First-principles data

## orthorhombic MgCuP [Pnma, #62], point defect Se_P, 12.5% Se doping
PBE results
cell parameter a: 6.595 Å
b-axis length: 3.868 Å
c-axis length: 7.246 Å
mean dopant–neighbour distance over the 9 closest atoms: 2.761 Å
relative variation of the volume per atom: 2.832 %

## hexagonal TaNbC2 [P-6m2, #187]
LDA results
cell parameter a: 3.662 Å
c-axis length: 4.366 Å

## HfTi4N5 [R-3m], Zr substituting for Hf, 1 in 4
r²SCAN results
cell parameter a: 3.046 Å
c-axis length: 37.13 Å
mean dopant–neighbour distance over the 6 closest atoms: 2.236 Å
relative variation of the volume per atom: 0.158 %

## monoclinic SrCa5 [C2/m, #12]
PBE results
cell parameter a: 6.846 Å
b-axis length: 11.93 Å
c-axis length: 6.838 Å
density ρ: 1.808 g cm⁻³
mean distance to the closest neighbouring atom: 3.931 Å
cell angle beta (conventional cell): 108.7 °

## InGa2N3 [P63mc], Sn substituting for Ga (site 2 of 2), 1 in 12
r²SCAN results
cell parameter a: 3.328 Å
c-axis length: 16.39 Å
mean dopant–neighbour distance over the 4 closest atoms: 2.114 Å
relative variation of the volume per atom: 2.402 %

## monoclinic Mg2Cd2ZnHgTe6 [C2, #5], point defect In_Cd (site 2 of 2), 25% In doping
r²SCAN results
cell parameter a: 6.486 Å
b-axis length: 19.40 Å
c-axis length: 6.502 Å
mean dopant–neighbour distance over the 4 closest atoms: 2.941 Å
relative variation of the volume per atom: 1.493 %

## rhombohedral Ni2HfTiO6 [R3, #146], point defect Cr_Ni (site 2 of 2), 1 in every 8 substituted
PBE results
cell parameter a: 5.207 Å
c-axis length: 13.90 Å
mean dopant–neighbour distance over the 6 closest atoms: 2.025 Å
relative variation of the volume per atom: 0.163 %

## AlSb [F-43m]
PBE results
cell parameter a: 6.232 Å
measured: a = 6.13 Å (zincblende, 293 K)

## Ta2WMoP4 [Amm2], O substituting for P (next to 1 Mo, 4 Ta and 1 W), 1 in 12
r²SCAN results
cell parameter a: 3.241 Å
b-axis length: 6.477 Å
c-axis length: 11.30 Å
mean dopant–neighbour distance over the 6 closest atoms: 2.459 Å
relative variation of the volume per atom: -1.713 %

## stannite copper zinc germanium selenide [I-42m, #121], point defect Mn_Cu, 1 in every 8 substituted
PBE results
cell parameter a: 5.698 Å
c-axis length: 11.36 Å
mean dopant–neighbour distance over the 4 closest atoms: 2.503 Å
relative variation of the volume per atom: 1.670 %

## monoclinic SnSi2O6 [C2, #5]
PBEsol results
cell parameter a: 9.198 Å
b-axis length: 4.871 Å
c-axis length: 5.688 Å

## ilmenite lithium niobate
PBE results
cell parameter a: 5.245 Å
c-axis length: 14.45 Å
density ρ: 4.278 g cm⁻³
mean distance to the closest neighbouring atom: 1.948 Å
closest atom–atom distance: 1.893 Å
measured: a = 5.212, c = 14.356 Å (diffraction); LiNbO3 (point group 3m, R3c): density 4.7 g/cm³ (single crystal)

## ZnI2, S substituting for I in a sheet, 1 in 24
r²SCAN results
cell parameter a: 4.138 Å
thickness between the outermost atoms: 3.571 Å
mean dopant–neighbour distance over the 2 closest atoms: 2.285 Å
relative variation of the area per atom: -1.796 %

## NbAs [P-6m2], W substituting for Nb, 1 in 18
PBE results
cell parameter a: 3.420 Å
c-axis length: 3.478 Å
mean dopant–neighbour distance over the 6 closest atoms: 2.608 Å
relative variation of the volume per atom: -0.436 %

## rhombohedral Bi2FeAlO6 [R3, #146], point defect Mg_Al, 1 in every 4 substituted
PBEsol results
cell parameter a: 5.489 Å
c-axis length: 13.60 Å
mean dopant–neighbour distance over the 6 closest atoms: 2.064 Å
relative variation of the volume per atom: 0.873 %

## hexagonal TiMoN2 [P-6, #174], point defect W_Mo (site 1 of 3), 1 in every 9 substituted
r²SCAN results
cell parameter a: 5.077 Å
c-axis length: 5.667 Å
mean dopant–neighbour distance over the 6 closest atoms: 2.116 Å
relative variation of the volume per atom: 0.028 %

## orthorhombic ZrTiN [Cmmm, #65]
PBE results
cell parameter a: 7.033 Å
b-axis length: 7.675 Å
c-axis length: 3.177 Å

## rhombohedral YLuAsBi [R3m, #160]
PBE results
cell parameter a: 4.222 Å
c-axis length: 21.14 Å

## orthorhombic WHfO4 [Cmmm, #65], point defect Cr_W, 1 in every 4 substituted
PBE results
cell parameter a: 6.764 Å
b-axis length: 6.875 Å
c-axis length: 3.110 Å
mean dopant–neighbour distance over the 6 closest atoms: 2.057 Å
relative variation of the volume per atom: -1.018 %

## trigonal VSSe [P3m1, #156], point defect Br_Se (site 3 of 4), 25% Br doping
PBE+D3(BJ) results
cell parameter a: 3.209 Å
c-axis length: 24.10 Å
mean dopant–neighbour distance over the 3 closest atoms: 2.519 Å
relative variation of the volume per atom: 0.587 %

## Ge3Si [P3m1]
PBEsol results
cell parameter a: 3.967 Å
c-axis length: 12.99 Å

## Ti3HfCN3 [R3m]
r²SCAN results
cell parameter a: 3.074 Å
c-axis length: 29.98 Å

## Zr5C2N3 [R-3m], S substituting for C, 1 in 8
PBE results
cell parameter a: 3.307 Å
c-axis length: 40.36 Å
mean dopant–neighbour distance over the 6 closest atoms: 2.481 Å
relative variation of the volume per atom: 1.802 %

## orthorhombic MgCoGeO4 [Imma, #74], point defect In_Mg, 1 in every 4 substituted
PBEsol results
cell parameter a: 5.899 Å
b-axis length: 5.995 Å
c-axis length: 8.422 Å
mean dopant–neighbour distance over the 6 closest atoms: 2.143 Å
relative variation of the volume per atom: 3.511 %

## cubic CuAl3 [Pm-3m, #221]
r²SCAN results
cell parameter a: 3.887 Å
density ρ: 4.085 g cm⁻³
mean distance to the closest neighbouring atom: 2.749 Å
closest atom–atom distance: 2.749 Å

## monoclinic Ge2Si3 [Cm, #8]
PBEsol results
cell parameter a: 12.97 Å
b-axis length: 3.914 Å
c-axis length: 9.579 Å

## monoclinic Te2S [C2, #5], point defect As_Te, 1 in every 16 substituted
PBEsol results
cell parameter a: 7.012 Å
b-axis length: 4.198 Å
c-axis length: 5.428 Å
mean nearest-neighbor distance d_NN of the dopant site: 2.320 Å
relative variation of the volume per atom: -2.563 %

## monoclinic Ga2TeSe [Cm, #8]
PBE+D3(BJ) results
cell parameter a: 10.49 Å
b-axis length: 3.983 Å
density ρ: 5.405 g cm⁻³
mean distance to the closest neighbouring atom: 2.532 Å
cell angle beta (conventional cell): 105.9 °

## rhombohedral TiSiC2 [R3m, #160], point defect N_C (next to 1 Si and 3 Ti), 6.25% N doping
PBEsol results
cell parameter a: 3.164 Å
c-axis length: 15.94 Å
mean dopant–neighbour distance over the 4 closest atoms: 1.947 Å
relative variation of the volume per atom: -0.573 %

## cubic cadmium oxide [Fm-3m, #225], point defect P_O, 1 in every 16 substituted
PBE results
cell parameter a: 4.835 Å
mean dopant–neighbour distance over the 6 closest atoms: 2.554 Å
relative variation of the volume per atom: 3.308 %

## tetragonal LaTeF [P4/nmm, #129], point defect Sb_Te, 1 in every 8 substituted
PBE results
cell parameter a: 4.293 Å
c-axis length: 7.755 Å
mean dopant–neighbour distance over the 13 closest atoms: 3.506 Å
relative variation of the volume per atom: -0.226 %

## Ni2In-type MnNiGe, point defect Au_Ni, 16.7% Au doping
PBE results
cell parameter a: 4.143 Å
c-axis length: 5.363 Å
mean dopant–neighbour distance over the 11 closest atoms: 2.721 Å
relative variation of the volume per atom: 5.232 %